First-principles data

When a B2AlAsSb2(11-20) slab [No. 156] (5.7 Å thick) is calculated with DFT (PBEsol), the vacuum work function is 5.08 eV.
When a sheet of NbSe2 [R-3m] (3 layers) is calculated with optB88-vdW, the vacuum work function is 5.21 eV. As measured, NbSe2 (P63/mmc) has a work function of 5.9 eV.
When the (010) surface of TiMoCo [Ima2] (11.7 Å film) is calculated with DFT-LDA, the vacuum work function is 3.98 eV.
We ran RPBE on an orthorhombic platinum monosilicide(100) slab (11.2 Å thick) and found that its vacuum work function is 4.80 eV. In experiments on PtSi (Pnma), the work function is 5.4 eV (approximate mid-value of reported values).
We ran DFT-LDA on a fluorite-type nickel disilicide(111) slab (15.6 Å thick) and found that its vacuum work function is 4.66 eV. Measurements on NiSi2 (Fm-3m) find a work function of 5.03 eV.
When the (110) surface of CoNi4Al5 [P4/mmm] (4.0 Å film) is calculated with DFT (PBEsol), the vacuum work function is 4.81 eV.
When a C1b PtMnSb(110) slab (8.7 Å thick) is calculated with DFT (PBEsol), the vacuum work function is 4.55 eV.
When a NbTaCN(010) slab [No. 8] (9.0 Å thick) is calculated with DFT (PBE), the vacuum work function is 4.16 eV.
We ran PBE+D3(BJ) on the (10-10) surface of BaCu [P63/mmc] (7.7 Å film) and found that its vacuum work function is 2.64 eV. Experimentally, BaCu (P63/mmc) has a work function of 2.5 eV.
We ran DFT (r2SCAN) on the (11-20) facet of Be (beryllium) [No. 194] (13.6 Å thick) and found that its vacuum work function is 3.87 eV. Measurements on Be (P63/mmc) find a work function of 5 eV (photoelectric effect).
When a MoVN2(11-20) slab [No. 187] (7.1 Å thick) is calculated with DFT-LDA, the vacuum work function is 4.34 eV.
We ran vdW-DF2 on the (010) surface of PdNiSi2 [Pmn21] (5.4 Å film) and found that its vacuum work function is 4.94 eV.
We ran RPBE on the (010) surface of NbW2 [Cmmm] (9.1 Å film) and found that its vacuum work function is 4.46 eV.
When a (100)-oriented film of InNiPdSb (slab thickness of about 7 Å, indexed in the ordered cell, In atoms nearest the surface replaced with Au) is calculated with DFT (PBEsol), the vacuum work function is 4.61 eV.
We ran DFT (PBEsol) on a MnRbTe2(100) slab [No. 119] (6.5 Å thick) and found that its vacuum work function is 3.84 eV.
When an IrSbS(100) slab [No. 31] (11.5 Å thick) is calculated with DFT-LDA, the vacuum work function is 5.26 eV.
When a NiPtCo(11-20) slab [No. 156] (6.5 Å thick) is calculated with DFT (PBEsol), the vacuum work function is 4.85 eV.
We ran DFT (r2SCAN) on the (001) facet of LaB12 (lanthanum dodecaboride) [No. 225] (7.6 Å thick) and found that its vacuum work function is 4.67 eV.
When a (100)-oriented film of MoTiSi2 (slab thickness of about 8 Å, indexed in the ordered cell, Ti atoms nearest the surface replaced with Zr) is calculated with rev-vdW-DF2, the vacuum work function is 4.09 eV.
We ran DFT-LDA on an AgCa(001) slab [No. 63] (9.1 Å thick) and found that its vacuum work function is 3.34 eV.
When a sheet of 1T-TaS2 [P-3m1] (4 layers) is calculated with DFT (PBE), the vacuum work function is 5.10 eV. In experiments on TaS2 (P-3m1), the work function is 5.2 eV.
We ran DFT (PBE) on a B2 W0.5Mo0.5(110) slab [No. 221] (13.5 Å thick) and found that its vacuum work function is 4.67 eV.
When an AlMoTi2(110) slab [No. 225] (6.7 Å thick) is calculated with DFT (PBEsol), the vacuum work function is 4.55 eV.
When the (010) surface of Zn2Al3 [Immm] (14.2 Å film) is calculated with PBE+D3, the vacuum work function is 3.82 eV.
We ran SCAN on a (001) film of LaSe (about 9 Å thick, with Lu for the outermost La) and found that its vacuum work function is 3.05 eV.
We ran DFT (r2SCAN) on a GaInScN3(11-20) slab [No. 156] (7.9 Å thick) and found that its vacuum work function is 4.38 eV.
We ran WC on a SnMnCu2(001) slab [No. 63] (4.3 Å thick) and found that its vacuum work function is 4.34 eV.
We ran WC on a MoTiC2(11-20) slab [No. 166] (7.6 Å thick) and found that its vacuum work function is 3.88 eV.
When the (100) facet of NbP (niobium monophosphide) [No. 109] (8.4 Å thick) is calculated with DFT (PBE), the vacuum work function is 4.61 eV.
We ran DFT (PBEsol) on a C40 chromium disilicide(0001) slab (12.6 Å thick) (remark: doubtful) and found that its vacuum work function is 4.29 eV. In experiments on CrSi2 (C40, P6222), the work function is 3.9 eV.
We ran DFT (PBE) on a TaGe2Sb(11-20) slab [No. 160] (5.5 Å thick) and found that its vacuum work function is 4.35 eV.
We ran PW91 on the (11-20) facet of GeC (germanium carbide) [No. 166] (9.8 Å thick) and found that its vacuum work function is 4.56 eV.